First-principles data

When LiLuO2 in I41/amd is calculated with an estimate of Ce³⁺'s light (PBEsol ΔSCF and a learned potential's force constants, scaled to measurement), the estimated photon energy of 5d → 4f emission from trivalent cerium is 2.82 eV.
When NaLuO2 in R-3m is calculated with an estimate of Ce³⁺'s light (PBEsol ΔSCF and a learned potential's force constants, scaled to measurement), the estimated photon energy of 5d → 4f emission from trivalent cerium is 2.58 eV.